Tl3SbS3 [R3m] | DFT-r2SCAN | clamped-ion permittivity ε_∞ computed with the r2SCAN functional 9.13
Cs2Ag3ZrF12 [R-3m] | DFT-r2SCAN | ρ 4.34 g cm⁻³ | signed distance to the hull of all other phases (positive above) 43 meV per atom | cohesive energy of the solid 3.93 eV atom⁻¹
LiBeSb [F-43m] | DFT-r2SCAN | formation enthalpy -0.24 eV atom⁻¹
brannerite-type manganese metavanadate, gap: HSE06, wavelength: 589, thickness: 500 | r²SCAN+U with independent particles and HSE06's gap, at 589 nm | refractive index at 589 nm (for photon energies below the direct gap) 2.69 | birefringence at 589 nm (if below the direct band gap) 0.399
BaTiO3 [C2] | G₀W₀@r²SCAN | lowest direct E_g^QP (G0W0 from r2SCAN) 3.92 eV | minimum direct gap minus fundamental gap from G0W0 on top of r2SCAN 0.00 eV [experiment: BaTiO3 (tetragonal, P4mm): smallest direct gap 3.13 eV (single crystal, 298 K, from k^2 extrapolation, optical absorption edge)]
LiMg2In [Fm-3m] | DFT-r2SCAN | formation enthalpy -0.20 eV atom⁻¹
Cs4HgBi2 [P21/m] | r²SCAN+rVV10 | net spin moment 0.00 Bohr magnetons per atom
LiBa2NCl2 [R3m] | DFT-r2SCAN | ρ 3.90 g cm⁻³ | signed distance to the hull of all other phases (positive above) 85 meV per atom | cohesive energy of the solid 3.88 eV atom⁻¹
LiSrP [P63/mmc] | DFT-HSE06 | computed minimum direct band gap 2.17 eV
Cs2NiSbP [P2_1/m] | DFT-r2SCAN | net spin moment 0.00 Bohr magnetons per atom
Cu2O(SeO3) (copper oxyselenite) [C2/m] | r²SCAN+rVV10 | maximum local moment m_max 0.65 μ_B | J_s 0.00 T | E(lowest non-FM order) − E(FM) -24 meV per magnetic atom [experiment: Cu2O(SeO3) (cubic chiral, P213): ordered moment 0.92 μB (for Cu, 20 K, neutron powder diffraction); Cu2O(SeO3) (P213): saturation moment per atom 0.1429 μB (single crystal, 2 K, SQUID magnetometry)]
LiPF6 (lithium hexafluorophosphate) [R3] | DFT-r2SCAN | mean atomic volume 10.4 Å^3/atom
Sr3ZnPtO6 [R-3c] | DFT-r2SCAN | computed minimum direct band gap 3.14 eV
BaPd2Bi2 [P2_1/m] | DFT-r2SCAN | mean atomic volume 26.5 Å^3/atom
La3Ru4Sn4 [I-43m] | DFT-r2SCAN | bulk modulus B 110 GPa
LiSr(O2)3 [R-3] | DFT-PBE | ρ 3.34 g cm⁻³ | signed distance to the hull of all other phases (positive above) 81 meV per atom | cohesive energy of the solid 3.72 eV atom⁻¹ | total density of states (TDOS) at E_F 0.34 per eV per atom
Na2GeVO5 [P4/nmm] | DFT-HSE06 | computed minimum direct band gap 3.84 eV | ρ 3.69 g cm⁻³
K2AgVS4 [Fddd] | r²SCAN+rVV10 | ρ 2.99 g cm⁻³ | cohesive energy of the solid 3.89 eV atom⁻¹
MgSiF6 (magnesium hexafluorosilicate) [R-3] | an optimally tuned hybrid | computed bandgap energy 14.24 eV
SrCaCdP2 [Cmc2_1] | HSEsol | computed bandgap energy 1.69 eV
NbRu3C [Pm-3m] | r²SCAN+rVV10 | mean atomic volume 13.0 Å^3/atom
CsOsO3 [P63/mmc] | DFT-r2SCAN | maximum local moment m_max 0.93 μ_B | J_s 0.00 T | E(lowest non-FM order) − E(FM) -181 meV per magnetic atom
Na3Mn2SbO6 [C2/m] | r²SCAN+U | computed bandgap energy 1.80 eV
SrGe (strontium monogermanide) [Cmcm] | DFT-r2SCAN | ρ 4.62 g cm⁻³ | cohesive energy of the solid 3.54 eV atom⁻¹ | total density of states (TDOS) at E_F 0.368 per eV per atom